hexagonal hafnium(IV) selenide (P63/mmc), at 2 GPa by PBE+D3(BJ) → cell volume per atom 23.0 A^3/atom
monoclinic SnZnO2 (Pm) by PBE+D3(BJ) → polycrystalline shear modulus in the Voigt-Reuss-Hill approximation 16.90 GPa, isotropic Young's modulus in the Voigt–Reuss–Hill (VRH) scheme 45.26 GPa, Poisson's ratio (Hill) 0.340, longitudinal wave velocity of the polycrystalline aggregate 3.578 km s⁻¹, transverse sound velocity vt of the polycrystalline aggregate 1.764 km s⁻¹
MgGeNBi (P3m1) by GGA-PBE (remark: without LO-TO splitting) → maximum zone-center phonon frequency (no LO-TO splitting) 581 cm-1
TiO2 (Pbcn), on the lattice of SnO2 by GGA-PBEsol → minimum optical phonon frequency ω_min at the Γ point (imaginary modes negative) -204.1 cm-1, average ε∞ 7.354, polarization-averaged long-wavelength refractive index 2.712 [experiment: unstrained TiO2 (phase not stated): refractive index 2.71 (average index); unstrained TiO2 (rutile, P42/mnm): electronic permittivity 7 (single crystal, direction not clearly stated)]
α-germanium monotelluride (R3m) by PET-OMAD-S (machine-learned potential) (remark: without LO-TO splitting) → maximum zone-center phonon frequency (no LO-TO splitting) 109 cm-1 [experiment: highest zone-centre phonon 122 cm⁻¹ (rhombohedral, A1 mode, Raman)]
TiSiO4 (Pmc21) by WC (remark: doubtful: it includes the strain energy of another functional's geometry) → formation energy from the elements -2.87 eV per atom
β-trilithium phosphate (Pmn21) by GGA-PBE → unit cell dimension a 6.148 angstrom, b-axis lattice constant 5.275 angstrom, cell parameter along the c axis 4.898 angstrom, density 2.421 g cm⁻³, mean nearest-neighbor separation 1.704 angstrom, smallest first-neighbour distance of phosphorus 1.558 angstrom [experiment: a = 6.115, b = 5.239, c = 4.855 Å (diffraction, on the paper's own axes), density 2.46 g/cm³ (lithiophosphate, measured specific gravity)]
GeSi4C5 (P3m1) by GFN1-xTB (tight binding) → me* 0.71 m₀
trigonal WSeTe (P3m1), -3.6% biaxial strain in the (0001) plane, other dimensions held by PBE+rVV10L → strain energy 39.39 meV atom⁻¹, mean in-plane stress (negative in compression) -8.165 GPa
tetragonal HgRb2F4 (I4/mmm), at 2 GPa by GGA-PBEsol → harmonic mean of the directional hole effective masses 0.790 m₀
tetragonal PtMnAs (P42/mmc) by r²SCAN → magnetization M 1.55 μB per atom
trigonal Bi2PbHg (P3m1) by PET-MAD-S 1.6 (machine-learned potential) → bulk modulus 34 GPa